Computed values

| crystal | space group | case | lab value | functional | result |
|---|---|---|---|---|---|
| La2ScAl3O9 | Cmmm | - | - | r2SCAN+rVV10 | calculated smallest direct gap 2.881 eV |
| molybdenum diselenide | - | 2D sheet | - | vdW-DF2 | lowest optical phonon at the zone centre (negative if imaginary) 145.4 cm⁻¹ |
| PtAsCu6 | Fm-3m | at the lattice parameters of PdPtCu6 | - | DFT (PBE) | density of states at the Fermi level 0.378 states/eV per atom |
| Ba2FeVO6 | Pmm2 | (100) plane strained biaxially by -1.5% | - | DFT (PBEsol) | density of states within about 0.2 eV of the Fermi level 0.264 states/eV per atom; spin polarisation near the Fermi level -37.74 %; largest spin moment on one atom 2.907 μB; mean in-plane stress, positive in tension -2.334 GPa |
| Cu2CdSiTe4 | I-42m | - | density 5.8811 g/cm³ (tetragonal, calculated from X-ray cell), a = 6.12, c = 11.79 Å (tetragonal) | DFT (PBE) | density 5.603 g/cm³; mean distance to the nearest neighbour 2.622 Å; lattice constant a 6.208 Å; lattice constant c 11.97 Å; mean distance from the Si site to its 4 nearest neighbours 2.582 Å |
| Zn4GeSiO8 | I-4 | - | - | HSE06@PBE | calculated band gap 4.3 eV |
| RbCuTaN2 | P-4m2 | - | - | r2SCAN+rVV10 | density of states within about 0.2 eV of the Fermi level 0.560 states/eV per atom |
| diamond-cubic germanium | Fd-3m | - | - | HSE06 hybrid DFT | calculated band gap 0.3 eV |
| rutile hafnia | P4_2/mnm | - | HfO2 (phase not stated): density 10.2 g/cm³ | DFT (PBEsol) | density 9.444 g/cm³; mean distance to the nearest neighbour 2.076 Å; lattice constant a 4.811 Å; lattice constant c 3.198 Å; shortest distance from Hf to another atom 2.076 Å |
| β-Si3N4 | P63/m | +2.4% uniaxial strain along [11-20] | unstrained Si3N4 (amorphous): band gap 5.0 eV (stoichiometric) | GFN1-xTB (tight binding) | calculated band gap 4.7 eV |
| Fe3Co2Ni7 | Pmm2 | (001) plane strained biaxially by +3.6% | - | DFT (PBEsol) | density of states within about 0.4 eV of the Fermi level 0.874 states/eV per atom; spin polarisation near the Fermi level -55.24 %; largest spin moment on one atom 2.863 μB; energy relative to the unstrained cell 20.65 meV/atom; mean in-plane stress, positive in tension 8.059 GPa |
| Lu2ScAlO6 | I4/m | - | - | r2SCAN meta-GGA | volume 11 Å³/atom |
| pyrite-type RuS2 | Pa-3 | at 9 GPa | RuS2 (Pa-3) at ambient pressure: smallest direct gap 1.85 eV | GW (G₀W₀@PBEsol) | calculated smallest direct gap 0.918 eV |
| trirutile-type MgBi2O6 | - | - | band gap 1.8 eV (approximate, n-type conducting) | DFT (PBE) | calculated band gap 0.0 eV |
| ZrHfTi2Si4 | Pmmm | - | - | DFT (PBEsol) | volume 16 Å³/atom |
| GdLaSiP9 | P2_1/m | - | - | PBE+U | net magnetic moment 0.6 μB/atom |
| CoNiSi4 | R-3m | +3% biaxial strain in the (0001) plane, other dimensions held | - | vdW-DF-cx | density of states within about 0.2 eV of the Fermi level 0.219 states/eV per atom; energy relative to the unstrained cell 25.80 meV/atom; mean in-plane stress, positive in tension 9.757 GPa |
| Sn4C3Ge | Amm2 | - | - | PET-MAD-S 1.6 (machine-learned potential) | lowest optical phonon at the zone centre (negative if imaginary) 54.67 cm⁻¹ |
| gamma-CuTi-type TiAg | - | - | - | revPBE | density of states within about 0.2 eV of the Fermi level 0.624 states/eV per atom |
| InGa2N3 | I-4m2 | - | - | RPBE | calculated band gap 0.9 eV |
| rock salt hafnium nitride | - | - | shear modulus 202 GPa (cubic), Young's modulus 464 GPa (NaCl type), C11 679 GPa (rock salt), C12 119 GPa (rock salt) | DFT (PBE) | density of states within about 0.2 eV of the Fermi level 0.312 states/eV per atom; mean Fermi velocity 10.65 10⁵ m/s; shear modulus (Hill average) 157.4 GPa; Young's modulus (Hill average) 395.5 GPa; elastic constant C11 587.2 GPa; elastic constant C12 111.6 GPa |
| Hf3Ni2Si3 | Cmcm | (001) plane strained biaxially by -2% | unstrained Hf3Ni2Si3 (Cmcm): volume 15.35 Å³/atom (diffraction) | DFT (PBEsol) | volume 14 Å³/atom |
| Si4C3Ge | Cm | -2% strain applied along the [001] axis | - | optB88-vdW | density of states within about 0.2 eV of the Fermi level 0.106 states/eV per atom |
| LaYAl2O6 | R32 | - | - | r2SCAN meta-GGA | mean electron effective mass 1.51 m_e |